First-principles data

Calculations on ScTaO4 (Cmmm) with SevenNet-l3i5 (machine-learned potential) (remark: without LO-TO splitting) yield a highest zone-center phonon of 789 cm⁻¹.
Calculations on L10 AuCu (P4/mmm, tetragonal) (biaxially strained by +1% in the (001) plane) with EAM (force field) (remark: without LO-TO splitting) yield a highest zone-center phonon of 213 cm⁻¹.
With DFT-PBE, we obtain for ordered Al0.5In0.5Cu (P2/m, monoclinic) (remark: without LO-TO splitting) a highest zone-center phonon of 289 cm⁻¹.
Calculations on the titanium molybdenum nitride TiMoN2 (Pmm2, orthorhombic) with SevenNet-l3i5 (machine-learned potential) (remark: without LO-TO splitting) yield a highest zone-center phonon of 571 cm⁻¹.
With DFT-PBEsol, we obtain for ordered CdSe0.5Te0.5 (P3m1, trigonal) (remark: without LO-TO splitting) a highest zone-center phonon of 183 cm⁻¹.
Calculations on ordered In0.5Ga0.5Sb (P3m1, trigonal) with PW91 (remark: without LO-TO splitting) yield a highest zone-center phonon of 197 cm⁻¹.
With MACE-MPA-0 (machine-learned potential), we obtain for RuAl5 intermetallic (Amm2, orthorhombic) (remark: without LO-TO splitting) a highest zone-center phonon of 328 cm⁻¹.
With MACE-MPA-0 (machine-learned potential), we obtain for LuGaGe (P-6m2) (remark: without LO-TO splitting) a highest zone-center phonon of 268 cm⁻¹.
Calculations on GeSn2N4 (I-42d) with PET-OMat-S (machine-learned potential) (remark: without LO-TO splitting) yield a highest zone-center phonon of 746 cm⁻¹.
With MACE-MPA-0 (machine-learned potential), we obtain for the ruthenium cobalt nickel silicide RuCoNiSi6 (P3m1, trigonal) (remark: without LO-TO splitting) a highest zone-center phonon of 358 cm⁻¹.
With MACE-MPA-0 (machine-learned potential), we obtain for Cu3ZnS4 (P3m1) (remark: without LO-TO splitting) a highest zone-center phonon of 308 cm⁻¹.
Calculations on Th2SbO2I (P4mm, tetragonal) with MACE-MPA-0 (machine-learned potential) (remark: without LO-TO splitting) yield a highest zone-center phonon of 339 cm⁻¹.
Calculations on In3P2As (Imm2, orthorhombic) with DFT-PBEsol (remark: without LO-TO splitting) yield a highest zone-center phonon of 322 cm⁻¹.
With DFT-r2SCAN, we obtain for ordered Sc0.75Al0.25N (P4/mmm, tetragonal) (remark: without LO-TO splitting) a highest zone-center phonon of 773 cm⁻¹.
Calculations on 4H-SiC ([1-100] axis strained uniaxially by +2.4%) with DFT-PBE (remark: without LO-TO splitting) yield a highest zone-center phonon of 886 cm⁻¹. Experimentally, unstrained SiC (3-layer polytype, F-43m) has a highest zone-centre phonon of 795 cm⁻¹ (Raman).
Calculations on ordered Mg0.5Zn0.5O (P3m1, trigonal) (biaxially strained by +3% in the (11-20) plane) with MACE-MPA-0 (machine-learned potential) (remark: without LO-TO splitting) yield a highest zone-center phonon of 485 cm⁻¹.
With DFT-r2SCAN, we obtain for Li3Ag5O4 (C2/m) (remark: without LO-TO splitting) a highest zone-center phonon of 864 cm⁻¹.
With DFT-PBE, we obtain for the yttrium scandium aluminum nitride YSc2AlN4 (P4/mmm, tetragonal) (remark: without LO-TO splitting) a highest zone-center phonon of 768 cm⁻¹.
With MACE-MPA-0 (machine-learned potential), we obtain for the tantalum ruthenium germanide TaRuGe (P4/nmm, tetragonal) (remark: without LO-TO splitting) a highest zone-center phonon of 253 cm⁻¹.
With PET-MAD-S 1.6 (machine-learned potential), we obtain for the hafnium tin oxide HfSnO4 (Cmmm, orthorhombic) (remark: without LO-TO splitting) a highest zone-center phonon of 779 cm⁻¹.
Calculations on ordered Cd0.5Hg0.5S (P3m1, trigonal) (+2.4% equibiaxial strain in (10-10), other strain components zero) with DFT-PBEsol (remark: without LO-TO splitting) yield a highest zone-center phonon of 269 cm⁻¹.
With MACE-MPA-0 (machine-learned potential), we obtain for La7Co3 intermetallic (P6_3mc, hexagonal) (remark: without LO-TO splitting) a highest zone-center phonon of 125 cm⁻¹.
Calculations on ordered W0.5Mo0.5O3 (Fm-3m, cubic) with DFT-PBEsol (remark: without LO-TO splitting) yield a highest zone-center phonon of 1023 cm⁻¹.
With DFT (LDA), we obtain for ordered In0.5Al0.5Sb (P3m1, trigonal) (+2% [11-20] uniaxial strain, lateral dimensions fixed) (remark: without LO-TO splitting) a highest zone-center phonon of 307 cm⁻¹.